With DFT (LDA), we obtain for the (11-20) face of trigonal HgZnSe2 (No. 156) (6.3 Å film) an E_vac − E_CBM of 4.63 eV.
With vdW-DF2, we obtain for the (100) face of monoclinic Mg5ZnO6 (No. 12) (6.3 Å film) an E_vac − E_CBM of 2.00 eV.
Calculations on a sheet of AgP2BiSe6 (R-3) (3 layers) with PBE0@PBE (remark: doubtful) yield an E_vac − E_CBM of 3.68 eV.
With r²SCAN+D3(BJ), we obtain for a 2D sheet of Janus SnSSe (No. 156) (4 layers) (remark: doubtful) an E_vac − E_CBM of 5.06 eV.
Calculations on a 2D sheet of rhombohedral BiSbTe3 (No. 160) (2 layers) with PBE+D3(BJ) (remark: doubtful) yield an E_vac − E_CBM of 4.33 eV.
Calculations on the (010) face of monoclinic LaTaO4 (No. 15) (5.7 Å film) with PBE0@PBE (remark: doubtful) yield an E_vac − E_CBM of 0.84 eV.
Calculations on the (11-20) face of CuPt-type InGaAs2 (8.4 Å film) with PBE+D3 yield an E_vac − E_CBM of 4.01 eV.
Calculations on a 2D sheet of tungstenite (WS2) (No. 194) (4 layers) with DFT (LDA) yield an E_vac − E_CBM of 4.29 eV. Experimentally, WS2 (R3m) has an electron affinity of 3.62 eV (film, 1 layer, inverse photoemission with UPS).
Calculations on the (110) surface of AlN (Fm-3m) (5.7 Å film) with DFT (LDA) yield an E_vac − E_CBM of 3.99 eV. Experimentally, AlN (phase not stated) has an electron affinity of 1.9 eV (clean surface, approximate).
Calculations on the (11-20) face of wurtzite AlSb (13.0 Å film) with DFT (r2SCAN) yield an E_vac − E_CBM of 3.81 eV. In experiments on AlSb (zincblende, F-43m), the electron affinity is 3.6 eV (300 K).
With RPBE, we obtain for a 2D sheet of Hf2Sn2TeS3Se4 (remark: doubtful) an E_vac − E_CBM of 5.64 eV.
Calculations on a sheet of BN (Fmm2) (1 layer) with r²SCAN+rVV10 yield an E_vac − E_CBM of 0.87 eV. In experiments on BN (cubic, F-43m), the electron affinity is -0.3 eV.
Calculations on the (110) face of tetragonal SrCaTe2 (No. 123) (16.2 Å film) with DFT-PBEsol yield an E_vac − E_CBM of 2.93 eV.
Calculations on a 2D sheet of hexagonal BiTeCl (No. 186) (3 layers) with DFT (LDA) (remark: doubtful) yield an E_vac − E_CBM of 6.80 eV.
Calculations on the (100) surface of Tl2CdSnTe4 (I-42m) (8.7 Å film) with PBE0@PBE yield an E_vac − E_CBM of 3.96 eV.
With DFT-PBE, we obtain for a 2D sheet of orthorhombic SnGeSSe (No. 26) (1 layer) (remark: doubtful) an E_vac − E_CBM of 3.84 eV.
Calculations on the (11-20) face of hexagonal Na3I2Br (No. 187) (8.6 Å film) with r²SCAN+D4 yield an E_vac − E_CBM of 2.12 eV.
With B3LYP, we obtain for the (100) face of orthorhombic TiGeO4 (No. 65) (6.4 Å film) an E_vac − E_CBM of 4.52 eV.
With DFT (r2SCAN), we obtain for the (010) face of monoclinic HfTiS4 (No. 7) (18.6 Å film) an E_vac − E_CBM of 5.34 eV.
Calculations on the (100) face of orthorhombic TaNbO5 (No. 31) (3.8 Å film) with DFT (LDA) yield an E_vac − E_CBM of 4.31 eV.
With DFT (r2SCAN), we obtain for the (11-20) face of trigonal MgHgZnTe3 (No. 156) (6.7 Å film) an E_vac − E_CBM of 3.60 eV.
Calculations on the (0001) face of trigonal SnO2 (No. 154) (8.5 Å film) with DFT-PBE yield an E_vac − E_CBM of 5.76 eV. Experimentally, SnO2 (P42/mnm) has an electron affinity of 4.9 eV.
Calculations on the (001) surface of rutile TiO2 (P42/mnm) (7.4 Å film) with revPBE yield an E_vac − E_CBM of 3.93 eV. As measured, TiO2 (rutile, P42/mnm) has an electron affinity of 4 eV (single crystal, vacuum-reduced n-type, derived using Au work function 4.9 eV, Au Schottky barrier height).
Calculations on a 2D sheet of hexagonal PbBr2 (No. 186) (1 layer) with DFT (LDA) yield an E_vac − E_CBM of 4.45 eV.
With hybrid DFT (HSE06), we obtain for a 2D sheet of hexagonal As2Si3O9 (No. 176) (2 layers) an E_vac − E_CBM of 1.04 eV.
With DFT-PBE, we obtain for the (11-20) face of rhombohedral CsAsF6 (No. 148) (3.7 Å film) an E_vac − E_CBM of 3.10 eV.
Calculations on the (110) face of zinc-blende CdS (No. 216) (14.6 Å film) with DFT-PBE yield an E_vac − E_CBM of 4.56 eV. In the lab, CdS (P63mc) shows an electron affinity of 4.5 eV.
With WC, we obtain for the (11-20) surface of InGaN2 (P3m1) (8.4 Å film) an E_vac − E_CBM of 4.53 eV.
With HSE06@PBE, we obtain for a 2D sheet of 4H-SnS2 (2 layers) an E_vac − E_CBM of 5.06 eV. Experiment gives SnS2 (P-3m1) an electron affinity of 4.16 eV (single crystal, 300 K, slight surface contamination, possible band bending, XPS and IPES).
With r²SCAN+rVV10, we obtain for the (110) face of orthorhombic K2Se3 (No. 36) (17.9 Å film) an E_vac − E_CBM of 3.35 eV.
With DFT-PBEsol, we obtain for a sheet of In2TeSe (remark: doubtful) an E_vac − E_CBM of 4.19 eV.
Calculations on the (0001) face of corundum-type In2O3 (7.4 Å film) with HSE06@PBE yield an E_vac − E_CBM of 4.95 eV. Measurements on In2O3 (Ia-3) find an electron affinity of 4.45 eV.